crystal  space group  case  theory  remark  calculated band gap [eV]  observed
ScPdSn  F-43m  -  r²SCAN+rVV10  -  0.00  -
ordered TiNCl0.5Br0.5  -  two-dimensional structure, same cell size and shape as Zr2N2ClBr  HSE  -  2.18  -
HfSnO4  P-4m2  -  GW (G0W0 from PBE)  -  3.16  -
wurtzite Si0.5Ge0.5  -  -  GW (G0W0 from PBE)  -  0.91  Si0.5Ge0.5 (alloy, amorphous): optical gap 1.43 eV (film, hydrogenated a-Si,Ge:H, about 50 at.% Ge, magnetron sputtered, Tauc plot)
As3AlB2N6  Cm  same cell size and shape as Ga3AlB2N6  LDA  -  0.68  -
SnAlCuMn  P4mm  -  r²SCAN  -  0.00  -
MgCdZnO3  P3m1  +1.5% uniaxial strain along [1-100], other dimensions held  PBE0  -  3.15  -
Cu2AsBr  P3m1  +1.5% uniaxial strain along [11-20]  GGA-PBEsol  -  0.00  -
spinel MgRh2O4  Fd-3m  -3% uniaxial strain along [001], other dimensions held  HSE06@PBE  doubtful: the step to a band edge, which was taken from another method's bands, may not hold here  2.91  -
ZrS3  P21/m  -  GW (G0W0 from PBE)  -  1.92  band gap 2.0 eV (roughly, at an unstated temperature)
YGa7P8  P3m1  -  GGA-PBE  -  1.01  -
NiPdGe2  Pmn2_1  -  optB86b-vdW  -  0.00  -